In the lab, InAs (F-43m) shows a shear modulus of 29.5 GPa (isotropic average of measured elastic constants), a Young's modulus of 74 GPa, a Poisson's ratio of 0.28 (polycrystal) and a longitudinal speed of sound of 4.28 km/s. In the lab, InAs (sphalerite, F-43m) shows a Vickers hardness of 3.3 GPa. WZ indium monoarsenide was studied in DFT (PBEsol), where its G_VRH equals 25.35 GPa, its Young's modulus (Voigt–Reuss–Hill average) equals 65.98 GPa, its energy difference ΔE with respect to the zincblende phase equals 8.64 meV atom⁻¹, its Poisson's ratio (Voigt–Reuss–Hill average) equals 0.301, its Vickers hardness predicted by an empirical model equals 3.828 GPa and its longitudinal sound speed in the polycrystalline material equals 3.999 km/s.

Within SevenNet-0 (machine-learned potential), cubic CoGe (cobalt monogermanide) [#216] is found to have a G_VRH of 7.37 GPa, a Young's modulus (Voigt–Reuss–Hill average) of 21.63 GPa and a relative total energy (P213 phase taken as zero) of 666.3 meV atom⁻¹.

trigonal BeCu3O4 [#156] was studied in SevenNet-l3i5 (machine-learned potential), where its G_VRH equals 25.02 GPa, its Young's modulus (Voigt–Reuss–Hill average) equals 71.16 GPa, its c11 equals 174.2 GPa, its c12 equals 113.0 GPa, its c13 equals 138.8 GPa and its c33 equals 320.5 GPa.

rhombohedral Hf2Zr2TiN5 [#166] was studied in PET-OMat-S (machine-learned potential), where its G_VRH equals 142.4 GPa, its Young's modulus (Voigt–Reuss–Hill average) equals 357.3 GPa, its c11 equals 419.8 GPa, its c12 equals 142.8 GPa, its c13 equals 163.8 GPa and its c33 equals 401.2 GPa.

Measurements on unstrained GeO2 (rutile structure, P42/mnm) find a shear modulus of 150.8 GPa (298 K, isotropic average), a C11 of 337.2 GPa (298 K), a C12 of 188.2 GPa (298 K) and a C13 of 187.4 GPa (298 K). Measurements on unstrained GeO2 (tetragonal, P42/mnm) find a Young's modulus of 378 GPa (isotropic average). Within DFT (PBEsol), rutile germanium(IV) oxide (on the lattice of VO2) is found to have a G_VRH of 122.9 GPa, a Young's modulus (Voigt–Reuss–Hill average) of 303.8 GPa, a c11 of 231.1 GPa, a c12 of 120.1 GPa and a c13 of 147.5 GPa.

Within PET-OMat-S (machine-learned potential), Al2NP [P3m1] is found to have a G_VRH of 58.82 GPa, a Young's modulus (Voigt–Reuss–Hill average) of 150.3 GPa, a c11 of 182.9 GPa, a c12 of 60.47 GPa, a c13 of 75.64 GPa and a c33 of 238.1 GPa.

Within DFT (PBEsol), trigonal Ce2LaO3 [#164] is found to have a G_VRH of 83.23 GPa, a Young's modulus (Voigt–Reuss–Hill average) of 211.8 GPa, a c11 of 259.4 GPa, a c12 of 92.33 GPa, a c13 of 114.2 GPa and a c33 of 236.3 GPa.

monoclinic Sc4AlGaN6 [#5] was studied in PET-OMAD-S (machine-learned potential), where its G_VRH equals 133.3 GPa and its Young's modulus (Voigt–Reuss–Hill average) equals 330.9 GPa.

tetragonal AlBAs2 [#115] was studied in PET-OMAD-S (machine-learned potential), where its G_VRH equals 51.88 GPa, its Young's modulus (Voigt–Reuss–Hill average) equals 130.8 GPa, its c11 equals 165.5 GPa, its c12 equals 34.44 GPa, its c13 equals 63.17 GPa and its c33 equals 168.5 GPa.

Within rVV10, rhombohedral PbSc2Te4 [#166] is found to have a G_VRH of 17.08 GPa, a Young's modulus (Voigt–Reuss–Hill average) of 43.64 GPa, a c11 of 64.53 GPa, a c12 of 20.48 GPa and a c13 of 19.44 GPa.

cubic SnSi7 [#215] was studied in DFT (r2SCAN), where its G_VRH equals 60.19 GPa, its Young's modulus (Voigt–Reuss–Hill average) equals 146.8 GPa, its c11 equals 148.7 GPa, its c12 equals 56.36 GPa and its c44 equals 71.90 GPa.

Within PET-OMat-S (machine-learned potential), B2 RuTi [Pm-3m] is found to have a G_VRH of 108.6 GPa, a Young's modulus (Voigt–Reuss–Hill average) of 277.1 GPa, a c11 of 400.7 GPa, a c12 of 109.2 GPa, a c44 of 89.02 GPa and a Poisson's ratio (Voigt–Reuss–Hill average) of 0.276.

Within GFN1-xTB (tight binding), InGaAlAs3 [P3m1] is found to have a G_VRH of 17.61 GPa, a Young's modulus (Voigt–Reuss–Hill average) of 48.15 GPa, a c11 of 92.36 GPa, a c12 of 45.92 GPa, a c13 of 42.66 GPa and a c33 of 96.85 GPa.

monoclinic W3Nb [#10] was studied in PET-OMAD-S (machine-learned potential), where its G_VRH equals 97.63 GPa, its Young's modulus (Voigt–Reuss–Hill average) equals 260.1 GPa, its Poisson's ratio (Voigt–Reuss–Hill average) equals 0.332, its longitudinal sound speed in the polycrystalline material equals 4.833 km/s, its speed of sound (shear waves, polycrystal) equals 2.424 km/s and its elastic Debye temperature θ_D equals 320.5 K.

Experiment gives unstrained ZrN (NaCl type, Fm-3m) a shear modulus of 159 GPa. Experiment gives unstrained ZrN (fcc, Fm-3m) a Young's modulus of 510 GPa. cubic ZrN (zirconium(III) nitride) [#225] (on the lattice of TiN) was studied in MACE-MPA-0 (machine-learned potential), where its G_VRH equals 213.5 GPa, its Young's modulus (Voigt–Reuss–Hill average) equals 579.6 GPa, its c11 equals 1353 GPa, its c12 equals 339.1 GPa and its c44 equals 109.0 GPa.

cubic SrPbO3 (strontium metaplumbate) [#221] was studied in DFT (PBE), where its G_VRH equals 56.95 GPa, its Young's modulus (Voigt–Reuss–Hill average) equals 144.0 GPa, its c11 equals 211.7 GPa, its c12 equals 46.63 GPa, its c44 equals 44.26 GPa and its Poisson's ratio (Voigt–Reuss–Hill average) equals 0.264.

Within PET-OMAD-S (machine-learned potential), ScGaN2 [P4/mmm] (on the lattice of ScAlN2) is found to have a G_VRH of 166.0 GPa, a Young's modulus (Voigt–Reuss–Hill average) of 401.7 GPa, a c11 of 492.9 GPa, a c12 of 87.18 GPa, a c13 of 125.7 GPa and a c33 of 417.2 GPa.

BaSrNb2O6 [Fm-3m] was studied in MACE-MPA-0 (machine-learned potential), where its G_VRH equals 72.61 GPa, its Young's modulus (Voigt–Reuss–Hill average) equals 189.6 GPa, its c11 equals 308.6 GPa, its c12 equals 89.48 GPa, its c44 equals 54.82 GPa and its Poisson's ratio (Voigt–Reuss–Hill average) equals 0.306.

Within PET-OMat-S (machine-learned potential), monoclinic Sn2Si4C3Ge3 [#8] is found to have a G_VRH of 51.56 GPa, a Young's modulus (Voigt–Reuss–Hill average) of 131.0 GPa, a Poisson's ratio (Voigt–Reuss–Hill average) of 0.270, a Vickers hardness predicted by an empirical model of 7.785 GPa, a longitudinal sound speed in the polycrystalline material of 5.842 km/s and a speed of sound (shear waves, polycrystal) of 3.279 km/s.

cubic Cs3P [#225] (at 2 GPa) was studied in DFT (LDA), where its G_VRH equals 8.38 GPa, its Young's modulus (Voigt–Reuss–Hill average) equals 23.01 GPa, its c11 equals 31.40 GPa, its c12 equals 29.28 GPa and its c44 equals 23.12 GPa.

GaAl2P2N [P3m1] was studied in DFT (PBEsol), where its G_VRH equals 50.92 GPa, its Young's modulus (Voigt–Reuss–Hill average) equals 131.2 GPa, its c11 equals 168.6 GPa, its c12 equals 70.69 GPa, its c13 equals 55.93 GPa and its c33 equals 231.2 GPa.

Within MACE-MPA-0 (machine-learned potential), Cu2CoAg [Pmmm] is found to have a G_VRH of 31.42 GPa, a Young's modulus (Voigt–Reuss–Hill average) of 86.60 GPa, a Poisson's ratio (Voigt–Reuss–Hill average) of 0.378, a longitudinal sound speed in the polycrystalline material of 4.180 km/s, a speed of sound (shear waves, polycrystal) of 1.851 km/s and an elastic Debye temperature θ_D of 262.5 K.

Within PET-OMat-S+D3(BJ) (machine-learned potential), rhombohedral GaAl6As6Sb [#160] is found to have a G_VRH of 37.49 GPa, a Young's modulus (Voigt–Reuss–Hill average) of 94.90 GPa, a c11 of 122.8 GPa, a c12 of 41.31 GPa, a c13 of 35.82 GPa and a c33 of 136.5 GPa.

As measured, GaP (F-43m) has a shear modulus of 56.5 GPa, a Young's modulus of 142 GPa, a Poisson's ratio of 0.305 (298 K) and a longitudinal speed of sound of 6.32 km/s (298 K). As measured, GaP (sphalerite, F-43m) has a Knoop hardness of 945 kgf/mm² (25 g load). Within GFN1-xTB (tight binding), rhombohedral GaP (gallium monophosphide) [#166] is found to have a G_VRH of 33.34 GPa, a Young's modulus (Voigt–Reuss–Hill average) of 84.22 GPa, an energy difference ΔE with respect to the zincblende phase of 150.9 meV atom⁻¹, a Poisson's ratio (Voigt–Reuss–Hill average) of 0.263, a Vickers hardness predicted by an empirical model of 5.034 GPa and a longitudinal sound speed in the polycrystalline material of 5.405 km/s.